Simulation summary

PBE gives CdSnF6 (space group R-3) a unit-cell parameter a of 5.579 Å, a c lattice constant of 14.85 Å, a crystal density of 4.296 g/cm^3 and an average nearest-neighbor distance of 2.037 Å. Experiment gives it a = 5.37, c = 14.47 Å (diffraction).
PBE gives Cd6S3Se2Te (space group P31m) (uniaxial [1-100] strain of +1.5%) a unit-cell parameter a of 7.584 Å, a c lattice constant of 7.068 Å, a crystal density of 5.037 g/cm^3, an average nearest-neighbor distance of 2.617 Å, a distance from cadmium to the closest atom in its first coordination shell of 2.573 Å and a longest Cd bond length in the first coordination shell of 2.848 Å.
rev-vdW-DF2 predicts that Ge2Ti2Te5 (space group P-3m1) (uniaxial [11-20] strain of -1%) has a unit-cell parameter a of 3.798 Å, a c lattice constant of 18.68 Å, a crystal density of 6.291 g/cm^3, an average nearest-neighbor distance of 2.816 Å, a distance from germanium to the closest atom in its first coordination shell of 2.910 Å and a longest Ge bond length in the first coordination shell of 2.911 Å.
r2SCAN predicts that ordered InP0.25As0.75 (space group P-43m) has a unit-cell parameter a of 6.057 Å, a crystal density of 5.344 g/cm^3 and an average nearest-neighbor distance of 2.602 Å.
rev-vdW-DF2 gives CoNiI4 (space group C2/m) (+2% biaxial strain in the (100) plane) a unit-cell parameter a of 12.88 Å, a b-axis lattice constant of 3.954 Å, a c lattice constant of 6.829 Å, a crystal density of 6.076 g/cm^3, an average nearest-neighbor distance of 2.680 Å and a distance from cobalt to the closest atom in its first coordination shell of 2.653 Å.
PBEsol gives CuAu-ordered In0.5Ga0.5Sb a unit-cell parameter a of 4.459 Å, a c lattice constant of 6.346 Å, a crystal density of 5.635 g/cm^3 and an average nearest-neighbor distance of 2.706 Å.
PBEsol gives Sr2FeVO6 (space group P4/mmm) (at 4 GPa) a unit-cell parameter a of 3.787 Å, a c lattice constant of 7.533 Å, a crystal density of 5.810 g/cm^3, an average nearest-neighbor distance of 2.024 Å, a distance from oxygen to the closest atom in its first coordination shell of 1.841 Å and a longest O bond length in the first coordination shell of 1.925 Å.
PBEsol gives GaAl2N3 (space group P3m1) (biaxially strained by +1% in the (11-20) plane) a unit-cell parameter a of 3.144 Å, a c lattice constant of 7.727 Å, a crystal density of 4.193 g/cm^3, an average nearest-neighbor distance of 1.911 Å, a distance from nitrogen to the closest atom in its first coordination shell of 1.901 Å and a longest N bond length in the first coordination shell of 1.969 Å.
PBE+D3(BJ) gives trigonal Te (space group P3_121) (biaxially strained by -1% in the (0001) plane) a unit-cell parameter a of 4.259 Å, a c lattice constant of 5.997 Å, a crystal density of 6.748 g/cm^3 and an ε_zz (z normal to the (0001) plane) of 0.777 %. In the lab, unstrained Te (hexagonal-rhombohedral, metallic, P3121) shows a density of 6.24 g/cm³. In the lab, unstrained Te (selenium type, hexagonal, P3121) shows a = 4.457, c = 5.929 Å.
PBE+U gives Sr2Sn2VO6 (space group Cmce) a unit-cell parameter a of 5.270 Å, a b-axis lattice constant of 23.94 Å and a c lattice constant of 5.642 Å.
r²SCAN+D3(BJ) predicts that TaPI (space group P-6m2) (ordering with P-6m2 symmetry, 30% of pairs unlike) has a unit-cell parameter a of 3.555 Å, a c lattice constant of 12.10 Å, a crystal density of 8.496 g/cm^3 and an average nearest-neighbor distance of 2.663 Å.
PBEsol gives Fe3PtNi8 (space group Pmmm) (biaxially strained by -3% in the (001) plane) a unit-cell parameter a of 3.436 Å, a b-axis lattice constant of 3.439 Å, a c lattice constant of 10.92 Å, a crystal density of 10.71 g/cm^3, an average nearest-neighbor distance of 2.431 Å and a distance from platinum to the closest atom in its first coordination shell of 2.431 Å.
r2SCAN gives HfWO4 (space group Cmmm) (biaxially strained by -1% in the (001) plane) a unit-cell parameter a of 6.699 Å, a b-axis lattice constant of 6.858 Å, a c lattice constant of 3.096 Å, a crystal density of 9.955 g/cm^3, an average nearest-neighbor distance of 2.021 Å and a distance from tungsten to the closest atom in its first coordination shell of 1.986 Å.
r2SCAN gives NbTi3Si2Ge2 (space group Pmm2) (+0.8% biaxial strain in the (001) plane) a unit-cell parameter a of 2.961 Å, a b-axis lattice constant of 8.499 Å, a c lattice constant of 5.046 Å, a crystal density of 5.726 g/cm^3, an average nearest-neighbor distance of 2.702 Å and a distance from silicon to the closest atom in its first coordination shell of 2.687 Å.
r²SCAN+D3(BJ) predicts that AgNO2 (space group Imm2) (-1.2% uniaxial strain along [100]) has a unit-cell parameter a of 3.164 Å, a b-axis lattice constant of 6.395 Å, a c lattice constant of 5.119 Å, a crystal density of 4.934 g/cm^3, an average nearest-neighbor distance of 1.502 Å and an average Poisson strain of 0.280 %. Experiment gives AgNO2 (Imm2) a = 3.528, b = 6.172, c = 5.181 Å (diffraction, on the paper's own axes). Experiment gives unstrained AgNO2 (Imm2) a density of 4453 kg/m³, or 4.453 g/cm³ (298 K).
r2SCAN predicts that rock-salt InN has a unit-cell parameter a of 4.662 Å, a crystal density of 8.443 g/cm^3 and an average nearest-neighbor distance of 2.331 Å. Experimentally, InN (hexagonal, P63mc) has a density of 6.88 g/cm³ (298 K).